Task: estimate the WC result for tetragonal LaYAl$_{2}$O$_{6}$ (P4/mmm, no. 123).
Answer: volume 10 Å³/atom

Q: What does SevenNet-0 (machine-learned potential) give for tetragonal ordered Hf$_{0.25}$Zr$_{0.75}$O$_{2}$ (P-4m2, no. 115)?
A: The volume is 12 Å³/atom.

Task: estimate the GFN1-xTB (tight binding) result for CoNi3Si8 (Cmmm) (+3% uniaxial strain along [001]).
Answer: volume 15 Å³/atom

Task: estimate the GGA-PBEsol result for tetragonal ordered PbZr$_{0.5}$Ti$_{0.5}$O$_{3}$ (P4/mmm, no. 123) (pressure: 7.5 GPa).
Answer: volume 13 Å³/atom

Q: What does r²SCAN give for orthorhombic Al$_{2}$Sc$_{2}$InGa$_{2}$N$_{7}$ (Imm2, no. 44)?
A: The volume is 10 Å³/atom.

Q: What does GGA-PBEsol give for cubic ordered Ba$_{0.5}$Sr$_{0.5}$TiO$_{3}$ (Fm-3m, no. 225)?
A: The volume is 12 Å³/atom.

As measured, unstrained Al2O3 (Pna21) has a volume of 8.97 Å³/atom (diffraction).
Q: What does r²SCAN give for Al2O3 (Pna21) (-2% biaxial strain in the (001) plane)?
A: The volume is 9 Å³/atom.

When unstrained MnSnO3 (R-3) is measured, the volume is 12.02 Å³/atom (diffraction).
Q: What does r²SCAN give for ilmenite-type MnSnO3 (R-3) (-2.25% biaxial strain in the (0001) plane)?
A: The volume is 12 Å³/atom.

Q: What does GGA-PBEsol give for Nb2IrNiSi2 (R-3m)?
A: The volume is 16 Å³/atom.

Q: What does GGA-PBE give for monoclinic ordered Zr$_{0.25}$Ti$_{0.75}$Si (Pm, no. 6)?
A: The volume is 16 Å³/atom.

In experiments on unstrained Gd2O3 (Ia-3), the volume is 15.80 Å³/atom (293 K, diffraction).
Q: What does rigid-ion Morse (force field) give for hexagonal gadolinium oxide (P-3m1, no. 164) ((0001) in-plane biaxial strain of +2%)?
A: The volume is 15 Å³/atom.

In experiments on ZrC (Fm-3m), the volume is 12.98 Å³/atom (298 K, diffraction).
Task: estimate the GGA-PBEsol result for rock-salt ZrC (Fm-3m).
Answer: volume 13 Å³/atom